compound	space group	system	functional	remark	result	experimental value
lanthanum tantalate	P2/c, monoclinic	-	GGA-PBEsol	-	cell volume per atom 13.6 Å^3/atom	LaTaO4 (Cmc21): volume = 13.70 Å³/atom (diffraction)
WMoSi4	Cmmm, orthorhombic	-	DFT-LDA	doubtful	density of states within about 0.2 eV of the Fermi energy 0.087 states/eV per atom	-
lithium arsenate	Pmn2_1, orthorhombic	N_O defect (site 3 of 3), 1/16 substitution	r2SCAN+rVV10	-	substitution energy 5.23 eV	-
Pb2SSe	P3m1, trigonal	(11-20) face, 5.0 Å thick film	HSE06@PBE	-	theoretical band-gap energy 2.34 eV	bulk PbS0.5Se0.5 (alloy, Fm-3m): band gap = 0.33 eV (300 K)
Au4Al5Zn3	P-42m, tetragonal	neutral Au_Zn defect (next to 2 Al, 4 Au and 4 Zn), vs. pure elements, 24 atoms/cell	MACE-MPA-0 (machine-learned potential)	-	energy of formation 0.26 eV	-
PdNiGe2	Pmn21	-	SevenNet-l3i5 (machine-learned potential)	-	ΔH_f -0.36 eV per atom	-
L11 PtCu	R-3m	(10-10) surface, 6.3 Å film	PET-OMat-S (machine-learned potential)	-	surface energy 1.83 J/m²	-
CdHgS2	Cm, monoclinic	Mn_Cd defect, 25% Mn doping, +0.8% biaxial strain in the (10-10) plane	GGA-PBEsol	-	unit-cell edge length a 6.998 Å; unit cell dimension b 4.183 Å; cell length c 6.805 Å; average of the 4 shortest interatomic distances from the doping site 2.401 Å; change in average atomic volume -1.804 %	-
Pb2SeTe	R-3m, rhombohedral	Al_Pb defect, 1/14 substitution	BLYP	doubtful: it includes the strain energy of another functional's geometry	substitution energy 0.69 eV	-
TeSeO6	C2, monoclinic	two-dimensional (2D) nanosheet, layer count 2	r2SCAN+D4	-	E_vac − E_CBM 6.54 eV	-
Sn3Ge2	P4/mbm, tetragonal	(100) face, 8.0 Å thick film	GGA-PBEsol	-	WF 4.16 eV	-
Zr2PdZn	P4/mmm, tetragonal	-	GGA-PBEsol	-	unit-cell edge length a 3.362 Å; cell length c 6.341 Å; mass density 8.209 g cm⁻³; avg. NN distance r_NN 2.855 Å; shortest nearest-neighbor distance 2.854 Å	-
Ga5As2Sb3	R3m	(11-20) surface, 4.2 Å film	GGA-PBEsol	-	E_vac − E_VBM 5.01 eV	-
tetragonal zirconium trialuminide	-	(100) face, 6.0 Å thick film	SevenNet-l3i5 (machine-learned potential)	-	surface energy 1.52 J/m²	-
SnGe3Si2N8	Pm, monoclinic	neutral Sn_Ge defect (site 1 of 3), supercell of 28 atoms	GGA-PBEsol	-	average displacement of first-nearest-neighbor atoms away from the defect site 0.132 Å; displacement d_max of the most displaced host atom 0.185 Å	-
WS2	-	neutral W-on-S antisite in a sheet, 36-atom cell	HSE06@PBE	doubtful	E_vac − E_VBM 5.27 eV	-